Relaxed structures from a DFT study of interstitial Ru in PbSe (Fm-3m)

They can include metastable forms and reference structures, such as a clean host or a free molecule. Learned potentials proposed many of the starting structures, and made any amorphous part.

A periodic cell (Pb27RuSe27, charge +2), relaxed in r2SCAN+rVV10 with forces of up to 0.23 eV/Å left:
55
Lattice="9.2109 0 -9.2109 0 9.2109 -9.2109 9.2109 9.2109 0" pbc="T T T"
Pb 9.203 12.209 -15.409
Se 12.499 12.198 -15.418
Pb 15.35 18.351 -15.386
Se 9.266 9.173 -15.324
Se 15.227 15.109 -15.209
Ru 13.392 13.958 -13.735
Se 15.203 12.526 -12.428
Pb 9.156 9.21 -12.325
Se 6.19 9.346 -12.271
Se 12.332 9.297 -12.261
Se 9.185 12.335 -12.278
Se 9.372 6.174 -12.248
Pb 6.27 6.256 -12.206
Pb 12.04 12.11 -12.137
Se 12.382 15.565 -12.122
Pb 9.137 6.132 -9.266
Se 6.167 12.261 -9.3
Se 12.315 12.285 -9.267
Se 9.246 3.077 -9.213
Pb 3.041 6.157 -9.198
Se 3.109 9.211 -9.179
Pb 6.11 9.195 -9.249
Se 9.251 9.208 -9.191
Pb 12.264 9.214 -9.227
Se 15.383 9.192 -9.182
Pb 3.08 12.265 -9.218
Pb 9.178 12.264 -9.224
Pb 15.372 12.252 -9.24
Se 9.26 15.337 -9.157
Se 6.17 6.101 -9.1
Se 12.328 6.135 -9.094
Pb 11.997 6.278 -6.334
Pb 6.275 12.118 -6.251
Se 6.228 2.924 -6.209
Pb 6.085 6.067 -6.163
Pb 3.086 9.188 -6.176
Pb 9.167 9.195 -6.18
Pb 12.286 12.288 -6.163
Pb 9.155 15.302 -6.174
Se 3.052 6.063 -6.051
Se 9.188 6.108 -6.101
Se 6.182 9.038 -6.108
Se 12.316 9.092 -6.119
Se 9.359 12.251 -6.127
Pb 3.065 0.087 -3.095
Pb 0.027 3.091 -3.093
Pb 6.117 3.087 -3.09
Se 3.066 3.189 -3.114
Pb 3.076 6.161 -3.12
Pb 9.194 6.171 -3.085
Pb 6.153 9.239 -3.091
Se 9.27 9.258 -3.053
Se 6.217 6.276 -2.964
Pb 6.14 6.129 -0.015
Pb 9.192 9.2 -0.034

A periodic cell (Pb27RuSe27, charge +2, atomic moments summing to 1.7 μB), relaxed in r2SCAN+rVV10:
55
Lattice="9.2109 0 -9.2109 0 9.2109 -9.2109 9.2109 9.2109 0" pbc="T T T"
Se 12.349 12.358 -15.406
Se 9.238 9.191 -15.318
Se 15.16 15.068 -15.116
Ru 13.569 13.611 -13.55
Se 9.328 6.165 -12.256
Pb 9.165 9.191 -12.324
Se 12.328 9.306 -12.261
Pb 15.358 9.254 -12.312
Se 6.194 9.354 -12.254
Se 15.423 12.418 -12.287
Se 12.358 15.48 -12.284
Pb 6.305 6.34 -12.165
Se 9.271 12.299 -12.236
Pb 12.031 12.057 -12.05
Se 12.335 6.156 -9.281
Se 6.179 12.281 -9.256
Se 12.308 12.292 -9.256
Pb 12.251 15.365 -9.269
Se 9.249 3.08 -9.19
Pb 9.181 6.13 -9.217
Se 3.12 9.232 -9.209
Pb 6.105 9.2 -9.244
Se 9.253 9.21 -9.178
Pb 12.24 9.17 -9.229
Se 15.394 9.212 -9.177
Pb 9.165 12.264 -9.193
Pb 15.355 12.251 -9.233
Se 9.263 15.346 -9.192
Se 6.178 6.121 -9.13
Pb 12.136 6.271 -6.331
Pb 6.234 12.088 -6.304
Se 6.186 2.922 -6.152
Pb 9.193 3.021 -6.185
Pb 6.12 6.076 -6.17
Se 2.99 6.186 -6.158
Pb 3.016 9.21 -6.214
Pb 9.149 9.161 -6.184
Pb 15.306 9.152 -6.181
Pb 12.248 12.284 -6.158
Pb 9.189 15.323 -6.175
Se 9.156 6.106 -6.101
Se 6.159 9.064 -6.106
Se 12.312 9.291 -6.142
Se 9.275 12.265 -6.123
Pb 6.108 3.12 -3.111
Se 3.136 3.176 -3.118
Pb 3.092 6.159 -3.132
Pb 9.233 6.173 -3.074
Pb 12.261 9.236 -3.139
Pb 9.2 12.306 -3.117
Se 6.213 6.244 -2.959
Se 9.267 9.241 -3.047
Pb 3.064 3.079 -0.035
Pb 6.141 6.147 -0.022
Pb 9.181 9.203 -0.042

A periodic cell (Pb27RuSe27, charge +4, atomic moments summing to 1.7 μB), relaxed in r2SCAN+rVV10 with forces of up to 0.28 eV/Å left:
55
Lattice="9.2109 0 -9.2109 0 9.2109 -9.2109 9.2109 9.2109 0" pbc="T T T"
Se 12.183 12.553 -15.475
Se 9.173 9.233 -15.339
Se 15.129 15.117 -15.121
Ru 13.836 13.329 -13.826
Se 12.545 15.115 -12.521
Se 9.364 6.128 -12.304
Se 12.364 9.148 -12.332
Pb 9.236 9.155 -12.304
Se 9.334 12.293 -12.294
Pb 9.25 15.374 -12.267
Se 6.212 9.406 -12.237
Se 15.486 12.551 -12.172
Pb 6.342 6.407 -12.104
Pb 12.094 11.954 -12.099
Se 12.329 6.113 -9.352
Pb 12.266 9.14 -9.275
Se 3.105 9.226 -9.273
Se 12.311 12.28 -9.326
Pb 12.26 15.357 -9.258
Se 9.232 3.073 -9.213
Pb 9.215 6.139 -9.223
Pb 6.138 9.152 -9.21
Se 9.236 9.21 -9.209
Pb 9.219 12.255 -9.224
Se 9.233 15.324 -9.208
Pb 6.17 15.364 -9.195
Pb 6.162 3.043 -9.145
Se 6.138 6.121 -9.087
Se 15.36 9.235 -9.147
Se 6.149 12.284 -9.114
Pb 6.348 11.951 -6.351
Se 2.96 6.233 -6.272
Pb 12.092 6.391 -6.348
Pb 9.134 3.042 -6.17
Pb 9.174 9.139 -6.172
Pb 2.985 9.186 -6.248
Se 12.261 9.396 -6.188
Pb 12.272 12.295 -6.174
Pb 9.184 15.363 -6.179
Se 6.064 3.01 -6.059
Pb 6.121 6.122 -6.142
Se 9.088 6.118 -6.114
Se 6.113 9.147 -6.086
Pb 15.299 9.181 -6.129
Se 9.118 12.285 -6.133
Se 3.178 3.01 -3.171
Pb 0.09 3.051 -3.067
Pb 6.16 3.096 -3.075
Pb 3.094 6.127 -3.109
Se 9.3 9.243 -3.083
Pb 12.318 9.183 -3.145
Se 6.289 6.24 -2.953
Pb 6.215 9.194 -3.017
Pb 3.056 3.037 -0.102
Pb 9.203 9.18 -0.025

A periodic cell (Pb27RuSe27, atomic moments summing to 1.8 μB), relaxed in r2SCAN+rVV10 with forces of up to 0.21 eV/Å left:
55
Lattice="9.2109 0 -9.2109 0 9.2109 -9.2109 9.2109 9.2109 0" pbc="T T T"
Se 12.399 12.223 -15.371
Se 9.26 9.187 -15.313
Se 15.365 15.224 -15.303
Ru 13.456 14.064 -13.71
Pb 9.165 9.207 -12.34
Se 6.197 9.329 -12.267
Se 9.177 12.308 -12.263
Se 15.352 12.385 -12.339
Pb 6.233 6.239 -12.22
Se 9.358 6.159 -12.241
Se 12.344 9.164 -12.244
Pb 12.132 12.129 -12.17
Se 12.304 15.556 -12.092
Pb 9.161 6.114 -9.276
Pb 6.094 9.198 -9.27
Pb 12.255 9.202 -9.26
Se 6.191 12.244 -9.274
Pb 15.348 12.251 -9.257
Se 9.258 3.063 -9.189
Se 12.371 6.142 -9.23
Se 3.126 9.206 -9.167
Se 9.268 9.198 -9.175
Se 15.41 9.188 -9.182
Pb 3.071 12.263 -9.226
Pb 9.183 12.252 -9.245
Se 12.342 12.279 -9.153
Se 9.276 15.334 -9.166
Pb 12.247 15.332 -9.172
Se 6.198 6.103 -9.113
Pb 12.023 6.279 -6.358
Se 6.232 2.955 -6.187
Pb 9.195 3.023 -6.18
Pb 15.307 9.14 -6.184
Pb 3.043 9.191 -6.176
Pb 9.15 9.184 -6.191
Pb 6.18 12.206 -6.214
Pb 12.274 12.294 -6.153
Pb 9.157 15.302 -6.175
Se 3.076 6.126 -6.078
Pb 6.069 6.076 -6.147
Se 9.136 6.112 -6.094
Se 6.193 9.099 -6.122
Se 12.335 9.225 -6.109
Se 9.329 12.246 -6.113
Pb 6.094 3.113 -3.118
Pb 3.075 6.132 -3.11
Pb 9.179 6.144 -3.11
Pb 6.112 9.234 -3.121
Pb 12.24 9.296 -3.125
Pb 9.187 12.29 -3.111
Se 3.079 3.117 -3.045
Se 6.219 6.24 -2.993
Se 9.257 9.236 -3.033
Pb 6.142 6.12 -0.031
Pb 9.18 9.189 -0.048

A periodic cell (Pb27RuSe27, charge -2), relaxed in r2SCAN+rVV10 with forces of up to 0.14 eV/Å left:
55
Lattice="9.2109 0 -9.2109 0 9.2109 -9.2109 9.2109 9.2109 0" pbc="T T T"
Pb 12.242 9.237 -15.375
Se 12.164 12.21 -15.354
Se 9.225 9.198 -15.285
Pb 9.195 12.284 -15.282
Pb 15.367 12.332 -15.319
Se 15.42 15.457 -15.299
Ru 13.473 14.151 -14.386
Pb 12.36 12.327 -12.352
Pb 9.178 9.183 -12.317
Pb 6.156 12.242 -12.275
Pb 15.278 15.237 -12.337
Se 12.312 15.343 -12.33
Se 9.286 6.095 -12.195
Se 6.183 9.197 -12.205
Se 12.329 9.151 -12.24
Se 9.22 12.225 -12.198
Se 15.473 12.162 -12.111
Se 12.418 6.162 -9.454
Pb 9.149 6.116 -9.269
Pb 12.275 9.245 -9.3
Pb 12.246 15.329 -9.308
Pb 6.175 3.041 -9.158
Se 9.306 3.085 -9.152
Se 3.139 9.234 -9.164
Pb 6.1 9.19 -9.218
Se 15.438 9.198 -9.154
Pb 18.416 9.218 -9.219
Pb 3.14 12.3 -9.189
Se 6.22 12.258 -9.153
Pb 9.223 12.253 -9.186
Pb 6.116 15.3 -9.219
Se 6.222 6.134 -9.108
Se 9.286 9.211 -9.142
Se 12.37 12.284 -9.137
Se 9.29 15.366 -9.139
Pb 11.863 6.43 -6.598
Pb 3.073 3.114 -6.152
Pb 6.051 6.132 -6.158
Se 3.05 6.166 -6.203
Pb 9.194 15.329 -6.173
Se 6.152 9.169 -6.074
Pb 9.114 9.232 -6.141
Pb 15.273 9.231 -6.143
Se 12.322 9.325 -6.077
Se 9.323 12.255 -6.08
Se 6.157 3.04 -6.041
Se 9.014 6.11 -5.98
Pb 3.046 6.11 -3.191
Pb 9.171 6.094 -3.079
Pb 6.115 9.14 -3.079
Pb 12.278 9.186 -3.125
Pb 0.05 3.023 -3.028
Se 3.107 2.993 -2.999
Se 6.217 6.112 -2.975
Se 9.259 9.177 -2.993

A periodic cell (Pb27RuSe27, charge -1, atomic moments summing to 0.9 μB), relaxed in r2SCAN+rVV10 with forces of up to 0.17 eV/Å left:
55
Lattice="9.2109 0 -9.2109 0 9.2109 -9.2109 9.2109 9.2109 0" pbc="T T T"
Se 12.215 12.168 -15.411
Pb 18.363 15.334 -15.387
Se 9.246 9.221 -15.288
Pb 15.353 12.307 -15.272
Se 15.322 15.395 -15.288
Ru 13.275 14.13 -14.325
Pb 9.191 9.186 -12.328
Se 12.366 9.202 -12.255
Pb 6.161 12.225 -12.262
Pb 12.355 12.305 -12.253
Pb 15.309 15.218 -12.324
Pb 9.192 15.296 -12.295
Se 12.353 15.422 -12.29
Se 9.308 6.113 -12.202
Se 6.225 9.189 -12.211
Se 9.295 12.246 -12.215
Se 15.519 12.153 -12.13
Se 12.444 6.154 -9.436
Pb 9.137 6.119 -9.284
Pb 12.278 9.248 -9.312
Pb 12.246 15.333 -9.252
Pb 6.175 3.019 -9.154
Se 3.144 9.234 -9.173
Pb 6.102 9.184 -9.236
Pb 9.211 12.251 -9.207
Pb 6.133 15.298 -9.242
Se 9.291 3.083 -9.14
Se 6.227 6.108 -9.126
Se 9.293 9.21 -9.142
Se 15.438 9.188 -9.138
Se 6.216 12.239 -9.14
Se 12.364 12.282 -9.114
Se 9.299 15.358 -9.134
Pb 11.786 6.494 -6.618
Pb 6.019 6.12 -6.165
Se 3.011 6.158 -6.187
Pb 3.018 9.192 -6.186
Pb 9.104 9.243 -6.153
Se 6.176 3.03 -6.05
Pb 3.057 3.116 -6.148
Pb 9.165 3.081 -6.096
Se 6.164 9.185 -6.069
Pb 15.282 9.21 -6.134
Se 12.34 9.345 -6.079
Se 9.3 12.268 -6.069
Se 8.969 6.134 -5.986
Pb 3.054 6.13 -3.18
Pb 6.141 9.116 -3.076
Pb 12.294 9.22 -3.135
Pb 0.062 3.021 -3.039
Se 3.173 3.054 -3.03
Se 6.242 6.094 -2.983
Se 9.292 9.191 -2.994
Pb 3.114 3.082 -0.033
Pb 9.196 9.208 -0.02

A periodic cell (Pb27RuSe27, charge +1, atomic moments summing to 0.9 μB), relaxed in r2SCAN+rVV10 with forces of up to 0.19 eV/Å left:
55
Lattice="9.2109 0 -9.2109 0 9.2109 -9.2109 9.2109 9.2109 0" pbc="T T T"
Se 12.442 12.274 -15.383
Se 9.262 9.177 -15.316
Se 15.193 15.125 -15.171
Ru 13.457 13.968 -13.547
Se 15.366 12.394 -12.375
Se 9.372 6.165 -12.256
Pb 9.145 9.191 -12.34
Se 6.199 9.325 -12.267
Se 12.345 9.331 -12.26
Se 9.232 12.306 -12.255
Pb 6.273 6.235 -12.142
Pb 12.06 12.114 -12.12
Se 12.314 15.648 -12.148
Pb 9.176 6.123 -9.253
Se 12.37 6.148 -9.268
Pb 6.098 9.194 -9.264
Pb 15.359 12.238 -9.264
Se 6.192 12.253 -9.287
Se 9.266 3.071 -9.193
Se 3.129 9.221 -9.187
Se 9.271 9.202 -9.176
Pb 12.257 9.178 -9.231
Se 15.411 9.194 -9.182
Pb 9.172 12.259 -9.227
Se 12.335 12.291 -9.246
Se 9.278 15.336 -9.169
Pb 12.251 15.35 -9.197
Se 6.198 6.099 -9.095
Pb 12.036 6.204 -6.331
Pb 6.208 12.144 -6.252
Se 6.226 2.918 -6.194
Pb 9.183 3.001 -6.199
Pb 15.3 9.124 -6.18
Pb 3.041 9.192 -6.207
Pb 9.147 9.164 -6.192
Pb 12.267 12.27 -6.166
Pb 9.188 15.301 -6.167
Se 2.999 6.131 -6.111
Pb 6.071 6.054 -6.143
Se 9.11 6.093 -6.099
Se 6.184 9.057 -6.116
Se 12.331 9.216 -6.126
Se 9.334 12.245 -6.124
Pb 3.039 0.131 -3.138
Pb 6.103 3.1 -3.122
Se 3.12 3.226 -3.103
Pb 3.08 6.178 -3.106
Pb 9.196 6.15 -3.095
Pb 6.14 9.24 -3.122
Pb 9.174 12.301 -3.127
Se 6.224 6.235 -2.954
Se 9.274 9.243 -3.042
Pb 9.183 9.181 -0.053
Pb 3.08 3.062 -0.026
Pb 6.135 6.12 -0.027

A periodic cell (Pb27RuSe27, charge +1, atomic moments summing to 2.5 μB), relaxed in r2SCAN+rVV10:
55
Lattice="9.2109 0 -9.2109 0 9.2109 -9.2109 9.2109 9.2109 0" pbc="T T T"
Se 12.384 12.266 -15.351
Se 9.252 9.191 -15.314
Se 15.345 15.223 -15.281
Ru 13.581 13.855 -13.638
Pb 9.171 9.222 -12.33
Pb 15.337 9.25 -12.331
Se 6.186 9.292 -12.257
Se 9.195 12.31 -12.254
Pb 18.376 12.289 -12.322
Se 15.367 12.356 -12.316
Se 9.272 6.17 -12.238
Pb 6.296 6.32 -12.177
Se 12.324 9.179 -12.242
Se 12.284 15.486 -12.192
Pb 12.082 12.071 -12.117
Se 6.186 12.268 -9.259
Pb 15.336 12.26 -9.269
Se 9.252 3.074 -9.187
Pb 12.255 3.065 -9.224
Se 6.188 6.126 -9.174
Pb 9.182 6.123 -9.229
Se 12.33 6.154 -9.215
Se 3.118 9.218 -9.177
Pb 6.096 9.208 -9.25
Se 9.258 9.208 -9.175
Pb 12.246 9.195 -9.238
Se 15.399 9.198 -9.19
Pb 9.174 12.266 -9.237
Se 12.328 12.29 -9.175
Se 9.253 15.349 -9.18
Pb 12.254 15.343 -9.226
Pb 12.127 6.274 -6.316
Pb 6.226 12.145 -6.301
Se 6.212 2.978 -6.16
Pb 9.199 3.032 -6.183
Pb 6.104 6.093 -6.167
Pb 3.032 9.204 -6.186
Pb 9.162 9.181 -6.184
Pb 15.323 9.15 -6.199
Pb 12.258 12.288 -6.154
Pb 9.155 15.319 -6.179
Se 9.211 6.122 -6.102
Se 3.079 6.152 -6.101
Se 6.185 9.114 -6.122
Se 12.325 9.233 -6.115
Se 9.296 12.259 -6.12
Se 3.086 3.104 -3.052
Pb 6.091 3.117 -3.128
Pb 3.08 6.124 -3.117
Pb 9.207 6.154 -3.091
Pb 12.232 9.246 -3.112
Se 6.171 6.211 -3.025
Se 9.245 9.232 -3.035
Pb 6.142 6.137 -0.014
Pb 9.182 9.205 -0.044

A periodic cell (Pb27RuSe27, charge +3, atomic moments summing to 0.9 μB), relaxed in r2SCAN+rVV10 with forces of up to 0.28 eV/Å left:
55
Lattice="9.2109 0 -9.2109 0 9.2109 -9.2109 9.2109 9.2109 0" pbc="T T T"
Se 12.165 12.512 -15.491
Se 9.175 9.217 -15.339
Se 15.144 15.151 -15.127
Ru 13.837 13.366 -13.821
Se 12.535 15.15 -12.507
Se 9.372 6.135 -12.299
Pb 9.232 9.158 -12.307
Se 12.366 9.168 -12.33
Se 9.347 12.286 -12.282
Pb 9.247 15.363 -12.271
Se 6.214 9.399 -12.234
Se 15.502 12.518 -12.154
Pb 6.334 6.366 -12.113
Pb 12.116 11.99 -12.128
Se 12.326 6.122 -9.357
Pb 12.265 9.143 -9.276
Se 3.106 9.211 -9.272
Se 12.303 12.274 -9.341
Pb 12.262 15.344 -9.263
Pb 6.146 3.047 -9.164
Se 9.233 3.072 -9.211
Pb 9.213 6.105 -9.226
Pb 6.135 9.153 -9.21
Se 9.24 9.198 -9.206
Pb 9.221 12.245 -9.222
Se 9.235 15.332 -9.209
Pb 6.169 15.356 -9.195
Se 6.144 6.128 -9.075
Se 15.368 9.22 -9.143
Se 6.162 12.279 -9.099
Se 2.963 6.235 -6.269
Pb 12.097 6.345 -6.341
Pb 2.987 9.205 -6.251
Pb 6.318 11.986 -6.327
Pb 9.159 3.045 -6.154
Pb 3.078 3.081 -6.159
Pb 9.169 9.144 -6.177
Se 12.261 9.385 -6.183
Pb 9.182 15.35 -6.18
Se 6.058 3.023 -6.053
Pb 6.11 6.114 -6.132
Se 9.083 6.127 -6.119
Se 6.115 9.168 -6.082
Pb 15.291 9.187 -6.131
Se 9.103 12.279 -6.142
Se 3.182 3.024 -3.178
Pb 12.317 9.191 -3.152
Pb 0.069 3.052 -3.086
Pb 6.143 3.096 -3.092
Pb 3.102 6.117 -3.121
Se 9.304 9.226 -3.077
Se 6.285 6.248 -2.952
Pb 6.208 9.216 -3.024
Pb 3.074 3.041 -0.079
Pb 9.2 9.197 -0.03

A periodic cell (Pb27RuSe27, charge +3, atomic moments summing to 2.5 μB), relaxed in r2SCAN+rVV10:
55
Lattice="9.2109 0 -9.2109 0 9.2109 -9.2109 9.2109 9.2109 0" pbc="T T T"
Se 12.208 12.51 -15.436
Pb 18.352 15.367 -15.391
Se 9.208 9.227 -15.315
Se 15.201 15.165 -15.15
Ru 13.779 13.351 -13.779
Se 12.457 15.269 -12.395
Se 9.325 6.142 -12.263
Pb 9.179 9.174 -12.32
Se 12.335 9.165 -12.275
Pb 15.365 9.221 -12.273
Se 9.273 12.302 -12.259
Pb 6.27 6.405 -12.152
Se 6.191 9.403 -12.229
Se 15.453 12.55 -12.178
Pb 12.068 11.986 -12.072
Se 12.336 6.127 -9.281
Pb 12.241 9.141 -9.256
Se 12.316 12.291 -9.255
Pb 12.243 15.375 -9.306
Pb 6.15 3.061 -9.151
Se 9.241 3.086 -9.187
Pb 9.183 6.148 -9.235
Pb 15.343 6.176 -9.197
Se 3.113 9.234 -9.221
Pb 6.104 9.177 -9.233
Se 9.247 9.228 -9.178
Se 6.16 12.296 -9.182
Pb 9.192 12.278 -9.216
Se 9.254 15.344 -9.178
Se 6.165 6.13 -9.102
Se 15.38 9.237 -9.144
Pb 12.115 6.361 -6.309
Pb 6.342 11.994 -6.341
Pb 9.13 3.05 -6.171
Pb 6.092 6.114 -6.153
Se 3 6.219 -6.193
Pb 9.154 9.142 -6.18
Pb 15.286 9.148 -6.154
Pb 2.987 9.186 -6.231
Pb 12.238 12.302 -6.186
Se 6.1 3.006 -6.078
Se 9.138 6.121 -6.092
Se 6.147 9.113 -6.082
Se 12.287 9.369 -6.141
Se 9.207 12.291 -6.108
Pb 0.058 3.077 -3.072
Se 3.148 3.07 -3.133
Pb 6.148 3.119 -3.062
Pb 3.065 6.134 -3.125
Pb 9.235 6.187 -3.075
Pb 12.268 9.154 -3.139
Se 6.238 6.256 -2.961
Se 9.278 9.247 -3.049
Pb 3.046 3.057 -0.093
Pb 9.177 9.197 -0.036

A periodic cell (Pb27RuSe27, charge +3, atomic moments summing to 0.8 μB), relaxed in r2SCAN+rVV10 with forces of up to 0.11 eV/Å left:
55
Lattice="9.2109 0 -9.2109 0 9.2109 -9.2109 9.2109 9.2109 0" pbc="T T T"
Ru 13.768 13.937 -16.44
Se 12.261 12.193 -15.512
Se 15.472 15.448 -15.458
Se 9.23 9.2 -15.381
Pb 6.232 9.267 -15.297
Pb 9.278 12.282 -15.312
Se 9.236 6.127 -12.296
Se 6.132 9.235 -12.303
Se 12.287 9.159 -12.333
Se 9.194 12.295 -12.331
Se 12.284 15.316 -12.252
Pb 9.263 3.075 -12.219
Pb 6.214 6.199 -12.237
Pb 3.14 9.213 -12.215
Pb 9.279 9.207 -12.24
Pb 15.421 9.256 -12.202
Pb 12.308 12.233 -12.248
Pb 6.211 12.316 -12.234
Se 15.307 12.319 -12.229
Pb 9.229 15.369 -12.22
Se 12.179 12.113 -9.276
Pb 6.209 3.121 -9.183
Se 9.135 3.086 -9.239
Pb 3.108 6.089 -9.158
Pb 9.254 6.165 -9.212
Se 6.211 6.29 -9.241
Se 3.063 9.022 -9.241
Pb 12.328 9.147 -9.197
Pb 0.059 9.208 -9.159
Se 9.193 9.199 -9.23
Pb 6.218 9.268 -9.172
Se 15.321 9.366 -9.216
Pb 9.243 12.252 -9.206
Se 9.303 15.331 -9.214
Se 12.436 5.83 -9.051
Se 5.94 12.567 -8.975
Se 12.293 9.126 -6.165
Se 6.156 9.233 -6.15
Se 9.227 12.285 -6.193
Pb 3.17 3.058 -6.121
Se 6.144 3.125 -6.059
Pb 0.074 6.145 -6.117
Se 3.171 6.076 -6.111
Se 9.323 6.139 -6.139
Pb 6.194 6.158 -6.11
Pb 3.157 9.187 -6.12
Pb 9.282 9.244 -6.093
Pb 6.393 12.106 -5.913
Pb 12.105 6.358 -5.837
Se 3.044 3.045 -3.203
Se 6.155 6.164 -3.15
Pb 3.127 6.115 -3.064
Se 9.208 9.207 -3.098
Pb 2.994 2.846 -0.181
Pb 6.334 6.347 -0.153

A periodic cell (Pb27RuSe27, charge +3, atomic moments summing to 0.8 μB), relaxed in r2SCAN+rVV10 with forces of up to 0.10 eV/Å left:
55
Lattice="9.2109 0 -9.2109 0 9.2109 -9.2109 9.2109 9.2109 0" pbc="T T T"
Ru 16.416 16.861 -16.836
Se 9.007 8.896 -15.521
Pb 9.206 12.209 -15.355
Se 12.3 12.216 -15.336
Se 15.438 15.186 -15.259
Pb 12.276 15.276 -15.331
Pb 12.21 6.099 -12.29
Se 6.136 9.169 -12.338
Pb 9.215 9.218 -12.287
Se 12.284 9.174 -12.281
Pb 6.11 12.248 -12.281
Pb 12.252 12.247 -12.296
Se 9.208 12.28 -12.254
Pb 9.208 15.32 -12.282
Pb 15.328 15.297 -12.281
Se 9.211 6.162 -12.184
Se 15.358 12.24 -12.25
Se 12.307 15.344 -12.243
Se 9.269 9.345 -9.268
Se 15.527 9.254 -9.277
Pb 12.232 3.055 -9.22
Se 9.223 3.224 -9.179
Pb 9.185 6.17 -9.22
Se 12.249 6.151 -9.162
Se 3.189 9.213 -9.203
Pb 6.136 9.16 -9.206
Pb 12.253 9.237 -9.239
Se 6.154 12.329 -9.178
Pb 9.204 12.318 -9.226
Se 12.307 12.286 -9.189
Pb 15.351 12.271 -9.207
Pb 12.24 15.344 -9.213
Se 6.085 6.17 -9.121
Se 9.005 15.622 -9.01
Pb 6.152 6.067 -6.164
Se 6.109 9.075 -6.193
Se 6.146 2.91 -6.117
Se 3.18 6.096 -6.105
Pb 3.067 9.145 -6.148
Pb 9.167 9.141 -6.145
Se 12.246 9.147 -6.13
Se 9.222 12.11 -6.128
Pb 6.136 12.203 -6.144
Pb 12.237 12.245 -6.143
Pb 0.185 5.921 -6.006
Se 9.235 5.991 -6.047
Pb 5.859 0.122 -5.927
Pb 6.122 9.165 -3.087
Se 9.207 9.198 -3.147
Pb 12.225 9.198 -3.06
Pb 9.181 12.258 -3.078
Se 3.071 3.048 -3.045
Se 6.16 6.118 -2.974
Pb 5.888 5.928 -0.178
Pb 0.173 0.176 -0.141

A periodic cell (Pb27RuSe27, charge +1, atomic moments summing to 2.5 μB), relaxed in r2SCAN+rVV10 with forces of up to 0.23 eV/Å left:
55
Lattice="9.2109 0 -9.2109 0 9.2109 -9.2109 9.2109 9.2109 0" pbc="T T T"
Pb 12.237 9.226 -15.393
Pb 15.275 12.299 -15.374
Pb 12.267 15.317 -15.363
Se 15.379 15.384 -15.372
Pb 18.383 15.357 -15.373
Se 9.227 9.223 -15.33
Se 12.286 12.293 -15.347
Pb 12.258 12.296 -12.351
Se 9.184 6.131 -12.282
Se 6.16 9.118 -12.262
Pb 9.17 9.183 -12.327
Se 12.307 9.279 -12.271
Se 15.386 12.193 -12.251
Se 9.278 12.281 -12.25
Pb 18.37 12.264 -12.309
Pb 15.33 15.316 -12.3
Se 12.262 15.381 -12.26
Pb 12.198 6.268 -12.168
Pb 6.237 12.174 -12.183
Pb 12.242 9.184 -9.274
Pb 9.135 12.269 -9.281
Se 12.316 12.289 -9.284
Pb 15.317 12.27 -9.26
Se 9.247 3.073 -9.179
Pb 12.229 3.065 -9.237
Se 6.141 6.136 -9.237
Pb 9.172 6.13 -9.242
Se 3.09 9.222 -9.196
Pb 6.091 9.184 -9.249
Se 9.23 9.215 -9.194
Se 15.369 9.213 -9.193
Se 9.222 15.347 -9.201
Pb 12.258 15.353 -9.246
Se 12.297 6.149 -9.144
Se 6.17 12.284 -9.145
Pb 11.958 12.018 -6.457
Pb 9.181 3.067 -6.189
Pb 6.254 6.275 -6.223
Pb 9.141 9.183 -6.175
Pb 15.307 9.198 -6.172
Se 6.181 3.076 -6.123
Se 3.081 6.205 -6.133
Se 9.277 6.151 -6.123
Se 12.29 9.164 -6.131
Se 6.151 9.283 -6.119
Se 9.133 12.291 -6.102
Ru 4.343 4.357 -4.872
Se 6.083 6.011 -3.13
Pb 9.196 6.139 -3.076
Pb 6.118 9.174 -3.094
Se 9.234 9.209 -3.051
Pb 12.248 9.193 -3.11
Se 3.095 3.071 -3.031
Pb 6.131 6.14 -0.014
Pb 9.169 9.194 -0.035

A periodic cell (Pb27RuSe27, atomic moments summing to 1.7 μB), relaxed in r2SCAN+rVV10:
55
Lattice="9.2109 0 -9.2109 0 9.2109 -9.2109 9.2109 9.2109 0" pbc="T T T"
Se 9.283 9.233 -15.308
Se 12.357 12.303 -15.345
Se 15.431 15.358 -15.306
Pb 11.756 6.555 -12.827
Pb 12.208 12.352 -12.376
Se 12.233 15.423 -12.354
Pb 15.272 9.242 -12.319
Pb 9.066 9.26 -12.325
Se 12.319 9.377 -12.271
Pb 6.13 12.27 -12.262
Pb 18.344 12.31 -12.293
Pb 15.245 15.358 -12.338
Se 8.98 6.151 -12.151
Se 6.14 9.22 -12.226
Se 9.244 12.303 -12.233
Se 15.355 12.278 -12.223
Pb 12.27 9.234 -9.312
Pb 12.251 15.353 -9.339
Se 9.308 3.066 -9.18
Se 6.213 6.121 -9.169
Pb 9.171 6.112 -9.248
Se 12.325 6.207 -9.242
Se 3.153 9.216 -9.237
Pb 6.132 9.152 -9.243
Se 9.29 9.22 -9.179
Se 15.415 9.196 -9.177
Pb 3.119 12.266 -9.247
Pb 9.229 12.255 -9.22
Se 12.37 12.271 -9.234
Pb 15.362 12.255 -9.228
Pb 6.157 15.249 -9.22
Se 9.284 15.353 -9.157
Se 6.273 12.194 -9.111
Se 3.227 6.152 -6.392
Pb 3.047 9.26 -6.31
Pb 9.176 3.063 -6.198
Pb 6.13 6.114 -6.209
Pb 12.235 6.145 -6.205
Pb 9.171 9.224 -6.201
Pb 15.309 9.208 -6.205
Pb 6.155 12.257 -6.152
Pb 12.291 12.304 -6.241
Pb 9.13 15.357 -6.24
Se 6.199 3.069 -6.075
Se 9.287 6.161 -6.093
Se 6.199 9.224 -6.091
Se 12.341 9.247 -6.142
Se 9.285 12.315 -6.096
Pb 12.209 9.246 -3.161
Se 3.035 3.106 -3.131
Pb 9.165 6.148 -3.137
Se 6.135 6.216 -3.058
Se 9.234 9.246 -3.037
Ru 4.112 5.106 -2.059
Pb 9.172 9.206 -0.065
